PET-OMat-S (machine-learned potential) predicts that alpha-quartz GeO2 (remark: without LO-TO splitting) has a highest Γ-point phonon frequency of 886 cm⁻¹. As measured, GeO2 (P3221) has a highest zone-centre phonon of 960 cm⁻¹ (Raman).
DFT-PBEsol gives ordered MgSe0.75Te0.25 [P3m1, no. 156] (remark: without LO-TO splitting) a highest Γ-point phonon frequency of 316 cm⁻¹.
DFT-PBE gives titanium zirconium oxide (TiZr2O6) [Immm, no. 71] (pressurized to 6 GPa) (remark: without LO-TO splitting) a highest Γ-point phonon frequency of 660 cm⁻¹.
bond-order (force field) predicts that wurtzite CdSe [P6_3mc, no. 186] ((11-20) plane strained biaxially by +1.6%, remaining dimensions unchanged) (remark: without LO-TO splitting) has a highest Γ-point phonon frequency of 218 cm⁻¹.
PET-MAD-S 1.6 (machine-learned potential) gives ordered TaGe0.5Sn0.5 [P3m1, no. 156] (remark: without LO-TO splitting) a highest Γ-point phonon frequency of 227 cm⁻¹.
PET-OMat-S (machine-learned potential) predicts that ordered Ga0.5Al0.5N [P3m1, no. 156] (uniaxial strain ∥ [0001]: -2.25%) (remark: without LO-TO splitting) has a highest Γ-point phonon frequency of 709 cm⁻¹.
DFT-PBEsol gives intermetallic Li2AgIn [Fm-3m, no. 225] (remark: without LO-TO splitting) a highest Γ-point phonon frequency of 371 cm⁻¹.
DFT-PBEsol gives ordered In0.5Al0.5P [R3m, no. 160] (constrained to the GaAlP2 lattice) (remark: without LO-TO splitting) a highest Γ-point phonon frequency of 484 cm⁻¹.
DFT-PBE predicts that intermetallic PtAl2 [Fm-3m, no. 225] (constrained to the PtIn2 lattice) (remark: without LO-TO splitting) has a highest Γ-point phonon frequency of 156 cm⁻¹.
PET-OMAD-S (machine-learned potential) gives silver indium germanide (AgIn2Ge2) [I4_1/amd, no. 141] (remark: without LO-TO splitting) a highest Γ-point phonon frequency of 161 cm⁻¹.
PET-OMat-S (machine-learned potential) gives hafnium zirconium tin oxide (HfZrSn2O8) [Pmmm, no. 47] (remark: without LO-TO splitting) a highest Γ-point phonon frequency of 753 cm⁻¹.
PET-OMat-S (machine-learned potential) gives ZrNb6N7 [R-3m] (remark: without LO-TO splitting) a highest Γ-point phonon frequency of 526 cm⁻¹.
GFN1-xTB (tight binding) gives B2NP [R3m, no. 160] (remark: without LO-TO splitting) a highest Γ-point phonon frequency of 953 cm⁻¹.
DFT-PBEsol predicts that CaO4Se [F-43m, no. 216] (remark: without LO-TO splitting) has a highest Γ-point phonon frequency of 890 cm⁻¹.
SevenNet-0 (machine-learned potential) gives scandium aluminum oxide (Sc3AlO6) [R3, no. 146] (remark: without LO-TO splitting) a highest Γ-point phonon frequency of 643 cm⁻¹.
PET-OMat-S (machine-learned potential) gives Bi2In3Sb2Tl [Cm, no. 8] (remark: without LO-TO splitting) a highest Γ-point phonon frequency of 154 cm⁻¹.
DFT (LDA) gives zirconium nitride (ZrN) [P6_3/mmc, no. 194] (ε_biax = +3% in the (0001) plane) (remark: without LO-TO splitting) a highest Γ-point phonon frequency of 653 cm⁻¹.
PET-OMat-S (machine-learned potential) gives A15 SiV3 (remark: without LO-TO splitting) a highest Γ-point phonon frequency of 337 cm⁻¹.
DFT-PBE gives zirconium niobium oxide (ZrNb3O8) [Cmmm, no. 65] (remark: without LO-TO splitting) a highest Γ-point phonon frequency of 589 cm⁻¹.
DFT-PBE gives ordered Zr0.5Ti0.5O2 [I-4m2, no. 119] (ε_biax = +0.8% in the (001) plane) (remark: without LO-TO splitting) a highest Γ-point phonon frequency of 618 cm⁻¹. As measured, unstrained Zr0.5Ti0.5O2 (alloy, Pbcn) has a highest zone-centre phonon of 799 cm⁻¹ (Raman spectroscopy).
DFT-PBE predicts that BInN2 [R3m, no. 160] (pressurized to 4 GPa) (remark: without LO-TO splitting) has a highest Γ-point phonon frequency of 1154 cm⁻¹.
PET-OMat-S (machine-learned potential) gives strontium iron lead oxide (SrFe2PbO6) [P4/mmm, no. 123] (remark: without LO-TO splitting) a highest Γ-point phonon frequency of 506 cm⁻¹.
DFT-PBEsol gives intermetallic RePdAgIn [F-43m, no. 216] (pressurized to 4 GPa) (remark: without LO-TO splitting) a highest Γ-point phonon frequency of 173 cm⁻¹.
MACE-MPA-0 (machine-learned potential) predicts that yttrium tantalum oxide (YTaO4) [P-4m2, no. 115] (remark: without LO-TO splitting) has a highest Γ-point phonon frequency of 655 cm⁻¹. As measured, YTaO4 (M fergusonite (monoclinic)) has a highest zone-centre phonon of 825 cm⁻¹ (Raman-active modes only, Raman spectroscopy).
MACE-MPA-0 (machine-learned potential) gives FeSi-type RuSi [P2_13, no. 198] (remark: without LO-TO splitting) a highest Γ-point phonon frequency of 418 cm⁻¹.
rigid-ion Morse (force field) predicts that strontium calcium zirconium oxide (SrCaZr2O6) [Imm2, no. 44] (remark: without LO-TO splitting) has a highest Γ-point phonon frequency of 928 cm⁻¹.
PET-MAD-S 1.6 (machine-learned potential) predicts that tungsten titanium oxide (WTiO4) [Pmn2_1, no. 31] (remark: without LO-TO splitting) has a highest Γ-point phonon frequency of 713 cm⁻¹.
PET-MAD-S 1.6 (machine-learned potential) gives intermetallic La3Pb7 [Cmmm, no. 65] (remark: without LO-TO splitting) a highest Γ-point phonon frequency of 107 cm⁻¹.
PET-MAD-S 1.6 (machine-learned potential) gives InGa5As2Sb4 [P3m1] (remark: without LO-TO splitting) a highest Γ-point phonon frequency of 256 cm⁻¹.
PET-MAD-S 1.6+D3(BJ) (machine-learned potential) gives lithium bismuth molybdenum oxide (LiBiMoO6) [Imma, no. 74] (remark: without LO-TO splitting) a highest Γ-point phonon frequency of 927 cm⁻¹.
PET-OMat-S (machine-learned potential) gives A15 V3As [Pm-3n] (+1.5% biaxial strain in the (110) plane) (remark: without LO-TO splitting) a highest Γ-point phonon frequency of 266 cm⁻¹.
MACE-MPA-0 (machine-learned potential) predicts that t-O2Zr (uniaxial strain ∥ [001]: -2.4%) (remark: without LO-TO splitting) has a highest Γ-point phonon frequency of 619 cm⁻¹. In experiments on unstrained O2Zr (tetragonal, P42/nmc), the highest zone-centre phonon is 648 cm⁻¹ (powder, Raman spectroscopy).